DFT results

DFT (r2SCAN) run on K2AgAs (Cmcm), Sn substituting for As, 25% Sn finished: theoretical maximum bandgap in the neighbourhood of the Fermi energy = 0.596 eV, theoretical electronic gap between occupied and empty levels = 0.453 eV
B3LYP run on sinoite (N2OSi2), Bi substitutional on Si (Bi(Si)), doped with 25% bismuth finished: theoretical maximum bandgap in the neighbourhood of the Fermi energy = 3.056 eV, theoretical electronic gap between occupied and empty levels = 1.452 eV, total spin moment m_s of the cell = 1 μB, maximum spin magnetic moment on a single atom = 0.244 μB
DFT (r2SCAN) run on ordered WS0.5Se0.5Te (P3m1), Br substitutional on S (Br(S)), substitution level 1/4 finished: theoretical maximum bandgap in the neighbourhood of the Fermi energy = 0.491 eV, theoretical electronic gap between occupied and empty levels = 0.000 eV
SCAN run on CuGeInSe4 (I-4) finished: theoretical maximum bandgap in the neighbourhood of the Fermi energy = 0.960 eV, theoretical electronic gap between occupied and empty levels = 0.960 eV [observed: CuGeInSe4 (tetragonal): band gap = 1.23 eV]
LAK run on ordered AlP0.5As0.5 (Cm), Te substitutional on As (Te(As)) (site 2 of 3), substitution level 1/18 finished: theoretical maximum bandgap in the neighbourhood of the Fermi energy = 2.129 eV, theoretical electronic gap between occupied and empty levels = 0.000 eV
HSE06@PBE run on ordered Mg0.5Zn0.5O (P-3m1), neutral Mg antisite on the Zn site (Mg(Zn)) (site 1 of 2), 48 atoms per supercell finished: theoretical maximum bandgap in the neighbourhood of the Fermi energy = 3.958 eV, theoretical electronic gap between occupied and empty levels = 3.958 eV [observed: Mg0.5Zn0.5O (alloy): band gap = 4.5 eV (film)]
DFT (PBEsol) run on BaO6SnSrTi (I-4) finished: theoretical maximum bandgap in the neighbourhood of the Fermi energy = 3.053 eV, theoretical electronic gap between occupied and empty levels = 3.053 eV
PBE0@PBE run on In2SeS (P63mc), Ga substituting for In (next to 1 In and 3 Se), 1 in 16 finished: theoretical maximum bandgap in the neighbourhood of the Fermi energy = 1.955 eV, theoretical electronic gap between occupied and empty levels = 1.955 eV
DFT (r2SCAN) run on F6LiNb (R-3), biaxially strained by -2% in the (0001) plane ({111} in cubic notation) finished: theoretical maximum bandgap in the neighbourhood of the Fermi energy = 6.058 eV, theoretical electronic gap between occupied and empty levels = 6.058 eV
r²SCAN+D3(BJ) run on As2S3 (C2/m), Sn substitutional on As (Sn(As)) (3-fold site), doped with 12.5% tin finished: theoretical maximum bandgap in the neighbourhood of the Fermi energy = 0.808 eV, theoretical electronic gap between occupied and empty levels = 0.000 eV [observed: undoped As2S3 (amorphous, glass): band gap = 2.5 eV]
HSE06@PBE run on BiNbO4 (Pnna) finished: theoretical maximum bandgap in the neighbourhood of the Fermi energy = 4.529 eV, theoretical electronic gap between occupied and empty levels = 4.529 eV [observed: optical gap = 3.08 eV (at an unstated temperature, by diffuse reflectance, on a polycrystal)]
HSE03 run on MoSSe (Cm), vanadium substitutional on Mo (next to 2 S and 4 Se), substitution level 1/8 finished: theoretical maximum bandgap in the neighbourhood of the Fermi energy = 0.559 eV, theoretical electronic gap between occupied and empty levels = 0.000 eV [observed: MoSSe (P3m1): optical gap = 1.78 eV (film, 1 layer, 0 K, photoluminescence of the neutral exciton)]
WC run on antifluorite GeMg2 (Fm-3m), neutral missing Mg atom (V(Mg)), 24 atoms per supercell finished: theoretical maximum bandgap in the neighbourhood of the Fermi energy = 0.407 eV, theoretical electronic gap between occupied and empty levels = 0.000 eV [observed: undoped GeMg2 (CaF2 type, Fm-3m): band gap = 0.57 eV (indirect, optical)]
revPBE+D3 run on wurtzite CSi, neutral Si antisite on the C site (Si(C)), (0001)-oriented, in-plane biaxial strain of +1.5%, supercell size 36 atoms finished: theoretical maximum bandgap in the neighbourhood of the Fermi energy = 1.907 eV, theoretical electronic gap between occupied and empty levels = 1.907 eV [observed: undoped CSi (2H, P63mc): band gap = 3.2 eV]
HSE06@PBE run on ordered GeS0.25Se0.75 (Pm), neutral Se antisite on the Ge site (Se(Ge)) (site 3 of 4), 32 atoms per supercell finished: theoretical maximum bandgap in the neighbourhood of the Fermi energy = 1.034 eV, theoretical electronic gap between occupied and empty levels = 1.034 eV [observed: GeS0.25Se0.75 (alloy, Pnma): band gap = 1.27 eV (nanostructure, diffuse reflectance)]
hybrid DFT (HSE06) run on ordered Hf0.5Zr0.5S2 (P-3m1), As substitutional on S (As(S)) (next to 3 Hf), (0001)-oriented, in-plane biaxial strain of +1.5%, 1 of 16 sites doped finished: theoretical maximum bandgap in the neighbourhood of the Fermi energy = 0.621 eV, theoretical electronic gap between occupied and empty levels = 0.000 eV
DFT (r2SCAN) run on AlInLuO6Sc (R3) finished: theoretical maximum bandgap in the neighbourhood of the Fermi energy = 4.234 eV, theoretical electronic gap between occupied and empty levels = 4.234 eV
DFT (PBEsol) run on gamma-In2Se3, Cd substitutional on In (Cd(In)) (5-fold site), substitution level 1/12 finished: theoretical maximum bandgap in the neighbourhood of the Fermi energy = 0.874 eV, theoretical electronic gap between occupied and empty levels = 0.000 eV [observed: undoped In2Se3 (γ, P61): band gap = 1.81 eV]
r²SCAN+D3(BJ)-ATM run on MgCd3HgTe5 (Imm2), neutral Cd vacancy (site 2 of 3), 30-atom cell (remark: doubtful: the moment doesn't fit the electron count, so bands are partly filled on this k-mesh) finished: theoretical maximum bandgap in the neighbourhood of the Fermi energy = 0.909 eV, theoretical electronic gap between occupied and empty levels = 0.000 eV
HSE06@PBE run on ordered Ga1.5Al0.5O3 (Cm), neutral missing O atom (V(O)) (site 5 of 6), 30 atoms per supercell finished: theoretical maximum bandgap in the neighbourhood of the Fermi energy = 3.596 eV, theoretical electronic gap between occupied and empty levels = 3.596 eV [observed: Ga1.5Al0.5O3 (alloy, monoclinic beta, C2/m): band gap = 5.15 eV (film, XPS energy loss onset)]
DFT (PBE) run on cubic perovskite CaCsF3 (Pm-3m) finished: theoretical maximum bandgap in the neighbourhood of the Fermi energy = 6.930 eV, theoretical electronic gap between occupied and empty levels = 6.930 eV
hybrid DFT (HSE06) run on BiMg2O12Sb3 (Cmm2), neutral missing O atom (V(O)) (site 2 of 6), 36 atoms per supercell finished: theoretical maximum bandgap in the neighbourhood of the Fermi energy = 0.994 eV, theoretical electronic gap between occupied and empty levels = 0.994 eV
HSE06@PBE run on AsBiO4 (P21/c), neutral missing O atom (V(O)) (site 3 of 4), 24 atoms per supercell finished: theoretical maximum bandgap in the neighbourhood of the Fermi energy = 4.372 eV, theoretical electronic gap between occupied and empty levels = 4.372 eV
DFT (PBE) run on ordered Cd0.5Zn0.5Te (R3m), neutral missing Zn atom (V(Zn)), 28 atoms per supercell finished: theoretical maximum bandgap in the neighbourhood of the Fermi energy = 0.901 eV, theoretical electronic gap between occupied and empty levels = 0.000 eV